Calculated properties

Formula; Space group; Case; Theory; Volume [Å³ per atom]; measured
tetragonal H2Hf; -; -; r2SCAN; 8.6; volume 8.79 Å³/atom (diffraction)
BiTe2Tl; C2/m, No. 12; -; PET-OMAD-S (machine-learned potential); 33.6; -
Al2AsP; P-4m2, No. 115; superlattice with a 3 + 3 repeat; PBEsol; 21.7; -
zinc blende SeZn; -; biaxial ε_∥ = +1.5%, (001) plane; PBEsol; 22.7; unstrained SeZn (F-43m): volume 22.55 Å³/atom (diffraction)